Simulation summary

- Al5Sb3As2 in I-4m2: PET-MAD-S 1.6 (machine-learned potential) volume per atom 27 A^3/atom
- cubic SZn: PBE volume per atom 20 A^3/atom; vs measured: volume 19.09 Å³/atom (diffraction)
- Ba$_3$Mn$_2$O$_8$ in R$\bar{3}$m: RPBE largest local spin magnetic moment μ$_{spin}$ 1.585 Bohr magnetons
- EuSiZn in Immm, -1.6% biaxial strain in the (100) plane: PBEsol maximum first-shell Eu–neighbour separation r$_{max}$ 3.143 angstrom
- Ba2TiVS6 in P-3m1: LDA (remark: doubtful: it includes the strain energy of another functional's geometry) formation energy -1.7 eV/atom
- ordered InGa0.5Al0.5O3 in P-6m2, no. 187, [0001] axis strained uniaxially by +0.75%: SevenNet-0+D3(BJ) (machine-learned potential) elastic strain energy 0.382 meV atom⁻¹, uniaxial tensile stress (negative in compression) 1.432 GPa
- L12 AlFe$_3$: PBEsol calculated band gap 0.0 eV; vs measured: AlFe3 (Fm-3m): band gap 0 eV (metallic, no gap)
- quartz-type BPO4 in P3121, +2% biaxial strain in the (0001) plane: MACE-MPA-0 (machine-learned potential) volume per atom 10 A^3/atom; vs measured: unstrained BPO4 (P3121): volume 9.48 Å³/atom (diffraction)
- As$_2$BaPdZn in C2/m, +0.8% biaxial strain in the (001) plane: PET-OMAD-S (machine-learned potential) volume per atom 22 A^3/atom
- BiSbSeTe$_2$ in P2$_1$/m: PBE+D3(BJ) lattice constant a 7.356 angstrom, unit cell dimension b 4.243 angstrom, lattice parameter c 10.15 angstrom, D$_{calc}$ 7.178 g/cm³, mean distance to the closest neighbouring atom 2.990 angstrom, conventional unit-cell parameter β 103.9 deg
- InSn$_5$Y$_2$ in I4/mmm: PBEsol calculated band gap 0.0 eV
- SSeZr, nanosheet, on the lattice of SnSSe: PBEsol mean distance to the closest neighbouring atom 2.597 angstrom, vertical height h between the lowest and highest atoms 3.198 angstrom, average nearest-neighbor distance at the 6-coordinate Zr site 2.620 angstrom